We ran CHGNet 0.3.0 (machine-learned potential) on Ir4Cu3 in R3 (pressurized to 10 GPa) and found that its volume per atom is 13 Å³/atom.

When Ca6Se3S2 in C2/m is calculated with DFT (r2SCAN), the volume per atom is 27 Å³/atom.

When FeIr5 in Cmmm (-1.2% uniaxial strain parallel to [100]) is calculated with DFT-PBEsol, the volume per atom is 13 Å³/atom.

When VMnAl in I4mm is calculated with DFT (LDA), the volume per atom is 12 Å³/atom.

We ran PET-OMAD-S (machine-learned potential) on GaAl4N5 in Imm2 and found that its volume per atom is 11 Å³/atom.

We ran DFT (r2SCAN) on Zr8Pt2CuNi in I4/mmm and found that its volume per atom is 20 Å³/atom.

We ran DFT (LDA) on In4P3Sb in Amm2 (-0.75% equibiaxial strain in (100)) and found that its volume per atom is 27 Å³/atom.

We ran vdW-DF-cx on MgZn2F6 in P-31m and found that its volume per atom is 12 Å³/atom.

When BaAu2In in R-3m is calculated with hybrid DFT (HSE06), the volume per atom is 28 Å³/atom.

We ran DFT-PBEsol on Ta2ZnC in R-3m and found that its volume per atom is 14 Å³/atom.

When CaLaAgTe3 in P2_1/m is calculated with DFT-PBEsol, the volume per atom is 30 Å³/atom.

We ran DFT-PBEsol on Li4Sr3SnPbN6 in Cm and found that its volume per atom is 15 Å³/atom.

We ran MACE-MPA-0 (machine-learned potential) on Ta4MoPd in P4/mmm and found that its volume per atom is 17 Å³/atom.

When K2Na2MgZn3P4 in Fmm2 is calculated with PET-OMAD-S (machine-learned potential), the volume per atom is 21 Å³/atom.

We ran DFT (r2SCAN) on CoPd3 in P4/mmm (-1% biaxial strain in the (001) plane) and found that its volume per atom is 14 Å³/atom.

We ran hybrid DFT (HSE06) on WAlO4 in Cmmm (+2% equibiaxial strain in (001)) and found that its volume per atom is 10 Å³/atom. Experimentally, unstrained WAlO4 (C2/m) has a volume of 9.78 Å³/atom (diffraction).

We ran DFT (r2SCAN) on SrLa2ZrO6 in R-3 and found that its volume per atom is 16 Å³/atom.

When iridium monoboride in P6_3/mmc is calculated with DFT (r2SCAN), the volume per atom is 10 Å³/atom.

When Heusler TiPd2Sn in Fm-3m is calculated with r2SCAN-L, the volume per atom is 17 Å³/atom.

When CdZn3S3Se in R3m is calculated with DFT (r2SCAN), the volume per atom is 22 Å³/atom.

We ran hybrid DFT (HSE06) on antiperovskite Ca3AuN (+2.4% uniaxial strain parallel to [001]) and found that its volume per atom is 23 Å³/atom. Experimentally, unstrained Ca3AuN (Pm-3m) has a volume of 22.42 Å³/atom (diffraction).

We ran hybrid DFT (HSE06) on Cd2HgZnSe4 in Cm and found that its volume per atom is 28 Å³/atom.

When Rh4Bi4Se3S in R3 is calculated with DFT (r2SCAN), the volume per atom is 21 Å³/atom.

We ran DFT (r2SCAN) on Sn2Pb4SiO8 in I-4m2 and found that its volume per atom is 19 Å³/atom.

When ScAl3N4 in P3m1 (-3% equibiaxial strain in (0001)) is calculated with DFT-PBEsol, the volume per atom is 11 Å³/atom.

We ran rVV10 on TiMoS2Se2 in P-6m2 and found that its volume per atom is 20 Å³/atom.

When Ni3Ag in Pm-3m is calculated with hybrid DFT (HSE06), the volume per atom is 13 Å³/atom.

When NbPt in P4/nmm is calculated with rSCAN, the volume per atom is 17 Å³/atom.

We ran AM05 on TiRh2Al3 in P4/mmm and found that its volume per atom is 14 Å³/atom.

When B5N4P in I-4 (+1.6% uniaxial strain parallel to [001]) is calculated with DFT-PBEsol, the volume per atom is 7 Å³/atom.

When Sr3CaO4 in Pm-3m is calculated with WC, the volume per atom is 16 Å³/atom.

When Mg3Pt2ZnSi2 in P3m1 is calculated with hybrid DFT (HSE06), the volume per atom is 16 Å³/atom.